Pt2SbAs (P3m1); r²SCAN; volume 21 Å³/atom
AuCu₁₄Ni (#38); r²SCAN; volume 12 Å³/atom
Cu₃FO₃ (#2); r²SCAN; volume 10 Å³/atom
LaMg₁₄Ni (#38); r²SCAN; volume 23 Å³/atom
Au₄CaLaZn₂ (#123); r²SCAN; volume 21 Å³/atom
Mn2ZnN (R3m); r²SCAN; volume 12 Å³/atom
Li9CrN5 (P-1); r²SCAN; volume 9 Å³/atom
Cr₂Mn₁₅Zr₂ (#8); r²SCAN; volume 15 Å³/atom
BiCoS2 (R-3m); r²SCAN; volume 20 Å³/atom
SbOCl (antimony(III) oxychloride) (#14); r²SCAN; volume 23 Å³/atom; vs lab value: volume 22.66 Å³/atom (diffraction)
Ni₂SbSnSr (#129); r²SCAN; volume 20 Å³/atom
trigonal ErK₃O₈V₂; r²SCAN; volume 16 Å³/atom; vs lab value: volume 16.26 Å³/atom (293 K, diffraction)